Simulation summary

[GGA-PBEsol] TlSe-type indium monotelluride, +1.6% uniaxial strain along [001]: calculated electronic band gap = 0.0 eV [observed: unstrained InTe (I4/mcm): band gap = 0.22 eV (polycrystal, optical absorption)]
[MACE-MPA-0 (machine-learned potential)] BiPd6La [P4/mmm, tetragonal]: stiffness matrix element C44 = 42.06 GPa, isotropic Poisson ratio (VRH) = 0.359, polycrystalline longitudinal sound velocity = 3.874 km/s, speed of sound (shear waves, polycrystal) = 1.817 km/s, ΘD (elastic) = 230.6 K
[SCAN] Ti2NiFeO6 [R3, rhombohedral]: calculated electronic band gap = 0.3 eV
[SCAN+rVV10] Ta2W4Mo [R-3m], +1.2% uniaxial strain along [0001]: DOS near EF (about ±0.2 eV) = 0.373 states/eV per atom